DFT results

Na2Ba2UO2S4 (space group P-1), neutral Ba vacancy, 44-atom cell / HSE06 / theoretical max. energy gap near E_F 2.451 eV / theoretical energy gap between occupied and unoccupied states 2.451 eV
SrAgTeF (space group P4/nmm, No. 129) / RS-DDH / theoretical max. energy gap near E_F 2.469 eV / theoretical energy gap between occupied and unoccupied states 2.469 eV
keatite (SiO₂) / r2SCAN0 / theoretical max. energy gap near E_F 8.648 eV / theoretical energy gap between occupied and unoccupied states 8.648 eV [expt.: SiO2 (phase not stated): band gap = 9.0 eV (indirect)]
Li5NBr2 (space group Immm), neutral Br-on-N antisite, 40-atom cell / HSE06 / theoretical max. energy gap near E_F 2.969 eV / theoretical energy gap between occupied and unoccupied states 0.000 eV
Pb₂Sn₂S₃Se (space group P4mm, No. 99), S_Se× center, 32 atoms/cell / mBJ (remark: doubtful: the cells may differ in a second way, such as a distortion that only some of them made, so their differences needn't come from the stated change) / theoretical max. energy gap near E_F 0.859 eV
delafossite AgAlO2 (space group R-3m), Rh substituting for Al, 1 in 13 / r2SCAN / theoretical max. energy gap near E_F 1.527 eV / theoretical energy gap between occupied and unoccupied states 1.527 eV [expt.: undoped AgAlO2 (3-layer polytype, R-3m): band gap = 3.2 eV (powder, diffuse reflectance)]
YGaAl₂N₄ (space group Pm, No. 6), Zn_Ga center, 1 in every 4 substituted / HSE06 / theoretical max. energy gap near E_F 2.453 eV / theoretical energy gap between occupied and unoccupied states 0.514 eV / net spin magnetisation per cell 1 μ_B / maximum spin magnetic moment on a single atom 0.238 μ_B
Pb₃SeTe₂ (space group P1̄, No. 2), Teᵢ× center, 24 atoms/cell / GW (G₀W₀@r2SCAN) / theoretical max. energy gap near E_F 0.298 eV / theoretical energy gap between occupied and unoccupied states 0.298 eV
FeC₆N₆H₈O₂ (space group C2/m, No. 12) / HISS (remark: doubtful) / theoretical max. energy gap near E_F 4.584 eV
Ba₃FeO₄ (space group R3̄c, No. 167), Vac_O× center (next to 1 Fe), 32 atoms/cell / r2SCAN+rVV10 (remark: doubtful) / theoretical max. energy gap near E_F 0.783 eV
Mg₂HfZrN₄ (space group P2/m, No. 10), Y_Zr center, 1 in every 4 substituted / LDA / theoretical max. energy gap near E_F 1.156 eV / theoretical energy gap between occupied and unoccupied states 0.000 eV
half-Heusler TaCoSn (space group F4̄3m, No. 216), Mo_Ta center, 1 in every 8 substituted / HSE06 / theoretical max. energy gap near E_F 1.375 eV / theoretical energy gap between occupied and unoccupied states 0.000 eV
Mg₃CdZn₄S₈ (space group P3m1, No. 156), Vac_Mg× center (site 2 of 3), 64 atoms/cell / r2SCAN+D4 (remark: doubtful: the moment doesn't fit the electron count, so bands are partly filled on this k-mesh) / theoretical max. energy gap near E_F 2.103 eV / theoretical energy gap between occupied and unoccupied states 0.000 eV
Pb₃O₄ (space group P4₂/mbc, No. 135) / DD-r2SCANH / theoretical max. energy gap near E_F 2.692 eV / theoretical energy gap between occupied and unoccupied states 2.692 eV [expt.: band gap = 2.1 eV (n-type)]
ZrSnS₄, Sn_Zr× center in a sheet, 36 atoms/cell / HSE06 / theoretical max. energy gap near E_F 1.988 eV / theoretical energy gap between occupied and unoccupied states 1.988 eV
ordered Hg₀.₂₅Zn₀.₇₅Te (space group R3m, No. 160), Sb_Te center (site 4 of 4), 1 in every 16 substituted / HSE06 / theoretical max. energy gap near E_F 1.122 eV / theoretical energy gap between occupied and unoccupied states 0.000 eV